First-principles data

At the r2SCAN level, half-Heusler TiIrAs (remark: without LO-TO splitting) shows a top optical phonon of 257 cm⁻¹.
According to r²SCAN+D3(BJ)-ATM, Sc2In2YN5 (R3m) has a mean electron mass of 0.58 electron masses.
At the r2SCAN level, Pd2AgGa2 (P-3m1) shows an energy of formation of -0.36 eV per atom.
At the PBEsol level, InN (R3m) shows a lowest optical phonon at the zone centre (negative if imaginary) of 52.42 cm⁻¹, a mean lattice thermal conductivity at 300 K of 78.50 W/(m K), a lattice thermal conductivity across the c axis at 300 K of 84.36 W/(m K) and a mean lattice thermal conductivity at 300 K with a single isotope of each element of 79.45 W/(m K). In experiments on InN (P63mc), the thermal conductivity is 120 W/(m K) (295 K). In experiments on InN (wurtzite, P63mc), the thermal conductivity is 1 W/(cm K) (300 K).
According to r²SCAN+D3(BJ), rutile GeO2 (+3% shear, axes [001] and [110]) has a static permittivity of 12.7. As measured, unstrained GeO2 (P42/mnm) has a static permittivity of 14.5 (single crystal, in the basal plane, infrared reflectance).
At the PBEsol level, AuMnO2 (C2/m) (remark: not the ground state) shows a density of states within about 0.2 eV of the Fermi level of 0.193 states/eV per atom, a mean Fermi velocity of 2.292 10⁵ m/s, a spin polarisation near the Fermi level of 9.73 % and a largest spin moment on one atom of 3.336 μB.
According to LDA, CsHgInI6 (P312) has a calculated smallest direct gap of 1.515 eV.
At the rVV10 level, BeInAlTe3Se (P1) (remark: doubtful: it includes the strain energy of another functional's geometry) shows an energy of mixing from BeInAlSe4 and BeInAlTe4 in the I-4 structure of 9.890 meV/atom.
At the HSE06 level, Ba4O3 (P-43m) (biaxial ε_∥ = +2.4%, (111) plane) shows a lattice constant a of 6.102 Å, a density of 4.372 g/cm³, a mean distance to the nearest neighbour of 2.548 Å, a shortest distance from Ba to its first shell of neighbours of 2.540 Å, a longest distance from Ba to its first shell of neighbours of 2.600 Å and a strain normal to the (111) plane of -2.300 %.
According to r2SCAN, Cs2ZnF5 (P4/mmm) has a lattice constant a of 6.427 Å, a lattice constant c of 4.134 Å, a density of 4.144 g/cm³, a mean distance to the nearest neighbour of 2.216 Å, a shortest distance from Cs to its first shell of neighbours of 3.095 Å and a longest distance from Cs to its first shell of neighbours of 3.213 Å.
According to PBEsol, AlBPSb (P3m1) (biaxial ε_∥ = +1%, (0001) plane) has a calculated band gap of 0.66 eV.
At the r2SCAN level, monteponite (CdO) (uniaxial strain ∥ [001]: -0.8%) (remark: without LO-TO splitting) shows a top optical phonon of 286 cm⁻¹. Measurements on unstrained CdO (rocksalt, Fm-3m) find a highest zone-centre phonon of 262 cm⁻¹ (infrared measurements).
According to r²SCAN+D3(BJ), orthorhombic SiS2 (Ibam) (+1.5% uniaxial strain along [100]) has a volume of 24.3 Å³ per atom. When unstrained SiS2 (Ibam) is measured, the volume is 24.65 Å³/atom (diffraction).
At the r²SCAN-L level, CaSiF6 (Fm-3m) (with the lattice vectors of CaTiF6) shows a calculated smallest direct gap of 7.174 eV.
According to rev-vdW-DF2, InAl2N3 (P-3m1) (P = 12 GPa) has a calculated band gap of 2.74 eV.
According to PBEsol, BeGaAlSe4 (I-4) (-0.8% biaxial strain in the (001) plane) has a calculated smallest direct gap of 1.822 eV.